First-principles data

Task: estimate the LAK result for tetragonal Cd2SiGeN4 in I-4, no. 82 (m/n superlattice, m = 3, n = 3).
Answer: volume 13 Å3/atom

Q: What does vdW-DF3-opt2 give for orthorhombic TaRh in Pmma, no. 51?
A: The volume is 16 Å3/atom.

Q: What does PET-MAD-S 1.6 (machine-learned potential) give for rhombohedral Ta3Nb3Te2 in R-3, no. 148 (m/n superlattice, m = 2, n = 2)?
A: The volume is 18 Å3/atom.

Q: What does GGA-PBEsol give for tetragonal RbCuC2 in P4/mmm, no. 123?
A: The volume is 24 Å3/atom.
Experimentally, it has a volume of 24.47 Å³/atom (diffraction).

Q: What does SCAN give for tetragonal silicon(IV) selenide in I-42d, no. 122?
A: The volume is 26 Å3/atom.
As measured, SiSe2 (Ibam) has a volume of 28.28 Å³/atom (diffraction).

Task: estimate the r2SCAN meta-GGA result for rhombohedral BaHgO2 in R-3m, no. 166.
Answer: volume 24 Å3/atom
When BaHgO2 (P6322) is measured, the volume is 20.59 Å³/atom (diffraction).

Q: What does r2SCAN meta-GGA give for trigonal InGaNAs in P3m1, no. 156?
A: The volume is 19 Å3/atom.

Task: estimate the GGA-PBEsol result for tetragonal Li4Ni in I4/mmm, no. 139.
Answer: volume 15 Å3/atom

Q: What does r2SCAN meta-GGA give for orthorhombic MgCdZnHgSe4 in Pmm2, no. 25 (m/n superlattice, m = 1, n = 1)?
A: The volume is 27 Å3/atom.

Task: estimate the MACE-MPA-0 (machine-learned potential) result for cubic scandium orthoaluminate in Pm-3m, no. 221.
Answer: volume 10 Å3/atom
Measurements on ScAlO3 (Pnma) find a volume of 9.30 Å³/atom (diffraction).

Q: What does r2SCAN meta-GGA give for TaNbMn2Fe2 in Imm2 (1 + 1 superlattice)?
A: The volume is 13 Å3/atom.

Task: estimate the PET-OMat-S (machine-learned potential) result for hexagonal Cu3Sn in P6_3/mmc, no. 194.
Answer: volume 14 Å3/atom
When Cu3Sn (Cmcm) is measured, the volume is 14.29 Å³/atom (293 K, diffraction).